Computed values

rhombohedral VZrC₂ [R3̄m]
functional: SevenNet-0 (machine-learned potential)
volume: 11.0 Å³/atom

zinc-blende ZnS [F-43m]
functional: PBE+D4+U
computed smallest direct gap: 2.631 eV
experimental value: band gap 3.6 eV (β, 0 K)

AlB2-type yttrium diboride, under biaxial strain of -0.75% in the (101̄0) plane
functional: r²SCAN
volume: 12.0 Å³/atom
experimental value: unstrained YB2 (P6/mmm): volume 11.98 Å³/atom (diffraction)

α-germanium telluride [R3m], -3% axial strain along [11̄00] at fixed cross-section
functional: r²SCAN
computed smallest direct gap: 0.730 eV